1. K2C2O4 (space group Pbam): r2SCAN+rVV10 volume per atom 14 Å³/atom; vs experimental value: volume 14.35 Å³/atom (diffraction)
2. Br2 Pd1 Se6 (space group P-1): r2SCAN+rVV10 volume per atom 27 Å³/atom
3. Mo1 O4 Tl2 (space group P-3m1): PBE volume per atom 21 Å³/atom; vs experimental value: volume 19.68 Å³/atom (350 K, diffraction)
4. Mn3 Se6 Tl2 (space group C2/m): r²SCAN volume per atom 25 Å³/atom